Computed values

Task: estimate the PET-OMat-S (machine-learned potential) result for MoNi$_2$Zn intermetallic in No. 123.
Answer: second-order elastic constant C$_{44}$ 121.7 GPa, ν$_H$ 0.304, polycrystalline longitudinal sound velocity 5.685 km/s, transverse acoustic velocity v$_T$ in polycrystalline form 3.014 km/s and elastic Debye temperature θ$_D$ 431.2 K

Experiment gives AgAlS2 (I-42d) a band gap of 3.13 eV (single crystal, room-temperature gap).
Q: What does HSE give for AgAlS$_2$ (silver aluminum sulfide) in No. 38?
A: The calculated E$_g$^dir is 1.086 eV.

Q: What does r²SCAN+rVV10 give for ScBiS$_3$ (scandium bismuth sulfide) in No. 161 (+2% biaxial strain in the (0001) plane, other dimensions held)?
A: The hole conductivity effective mass (directional harmonic mean) is 1.017 m_0.

Task: estimate the GGA-PBEsol result for In$_5$AlAs$_2$P$_4$ in No. 1 (-0.5% biaxial strain in the (010) plane).
Answer: hole conductivity effective mass (directional harmonic mean) 0.169 m_0, total energy per atom referenced to zero strain 0.541 meV per atom and average in-plane stress (tensile positive) -0.551 GPa

Q: What does DD-r²SCANH give for ScSbSe$_3$ in No. 11 (-0.8% biaxial strain in the (001) plane)?
A: The calculated E$_g$^dir is 1.583 eV.

Q: What does GGA-PBEsol give for delafossite AgAlO2 in R-3m (+0.75% uniaxial strain along [11-20])?
A: The CBM effective mass is 0.50 m_0.

Task: estimate the rSCAN result for fluorite-type PtSn$_2$ in No. 225 (+6.75% shear strain between [110] and [001]).
Answer: calculated electronic band gap 0.0 eV

Q: What does r²SCAN give for HfGa$_2$F$_8$ (hafnium gallium fluoride) in No. 12?
A: The hole conductivity effective mass (directional harmonic mean) is 1.788 m_0.

Q: What does N12 give for VPd$_3$ intermetallic in No. 221 (spins parallel)?
A: The calculated electronic band gap is 0.0 eV.

Q: What does GGA-PBEsol give for Cs$_2$AgRhF$_6$ (cesium silver rhodium fluoride) in No. 225 (remark: without LO-TO splitting)?
A: The highest Γ-point phonon frequency is 467 cm⁻¹.

Task: estimate the r²SCAN result for YPtAu4 in F-43m.
Answer: average volume per atom 19 Å³ per atom

Task: estimate the PET-OMAD-S (machine-learned potential) result for SrLi$_2$SiTe$_4$ in No. 113.
Answer: average volume per atom 31 Å³ per atom